Calculated properties

| Compound | Symmetry | Case | experimental value | Theory | Remark | Computed band gap [eV] |
|---|---|---|---|---|---|---|
| rhombohedral MgHgS2 | R3m | - | - | GW (G0W0@PBEsol) | - | 1.56 |
| MgPbSe2 | R3m | - | - | RPBE+U | - | 1.45 |
| monoclinic Zn4SSe2Te | Pm | - | - | HSE06@PBE | - | 1.50 |
| tetragonal SnGe3Se8 | P-4 | - | - | DFT (LDA) | doubtful: it relaxed to a cell whose proportions differ from the given one's by over 8% | 0.77 |
| CdZnSe2 | Cm | - | CdZnSe2 (alloy, F-43m): band gap 2.1 eV (experimental value quoted from Adachi's 2009 compilation) | PBE0@PBE | - | 2.40 |
| L10 NiPd | - | - | - | LAK | - | 0.00 |
| rock-salt scandium nitride | - | +3.38% shear strain between [110] and [001] | unstrained ScN (Fm-3m): band gap 0.9 eV | DFT (r2SCAN) | - | 0.22 |
| HgCl2 | Cmce | - | HgCl2 (Pnma): band gap 4.4 eV | DFT (PBE) | - | 2.70 |
| tetragonal SrHfO3 (strontium hafnate) | I4/mcm | on the lattice of SrRuO3 | unstrained SrHfO3 (cubic perovskite, Pm-3m): band gap 6.1 eV | DFT (r2SCAN) | - | 4.98 |
| monoclinic HfO2 (hafnia) | C2/m | - | HfO2 (phase not stated): band gap 5.68 eV (approximate value) | LAK | - | 5.70 |
| orthorhombic Ba2SrTi3O9 | Cmmm | -1% biaxial strain in the (001) plane | - | DFT (PBEsol) | - | 1.78 |
| rhombohedral InAlO3 | R32 | - | - | DFT (PBE) | - | 2.35 |
| tetragonal HfSnO4 | P4/mmm | - | - | GW (G0W0@PBE) | - | 1.94 |
| HfCl4 | P2/c | - | - | HSE03 | - | 4.96 |
| tetragonal NbZrGe2O8 | P-4m2 | - | - | LAK | - | 0.00 |
| hexagonal WMoP2Br2 | P-6m2 | - | - | DFT (r2SCAN) | - | 0.00 |